DFT results

A15 V3Ge; RPBE; spin moment of V: 0.00 μB
T1-Mo5Si3; r2SCAN; formation energy: -0.40 eV/atom [experiment: formation enthalpy -74 kcal/mol (298 K)]
HgSO4 (Pmn2_1, No. 31); PBE+D3; lattice constant a: 6.616 Å; lattice constant b: 4.860 Å; lattice constant c: 4.912 Å [experiment: a = 6.572, b = 4.778, c = 4.812 Å (diffraction, on the paper's own axes)]
omeiite (OsAs2) (Pnnm); RPBE; computed band gap: 0.56 eV [experiment: optical gap 0.9 eV (298 K, diffuse reflectance)]
LaB6 (Pm-3m, No. 221); MS2; formation energy: -0.56 eV/atom [experiment: formation enthalpy -400 kJ/mol (cubic hexaboride)]
Ba4Ag3Ge20 (Pm-3n, No. 223); B3LYP (remark: perhaps far from converged in the k-mesh); Debye temperature: 199 K [experiment: Debye temperature 323 K (type-I clathrate, calorimetric, heat capacity)]
V4O7 (P-1, No. 2); HSE06; formation energy: -2.68 eV/atom [experiment: formation enthalpy -2657 kJ/mol (298 K)]
Tl6SI4 (P4/mnc, No. 128); PBEsol; computed least direct gap: 1.33 eV [experiment: band gap 2.1 eV]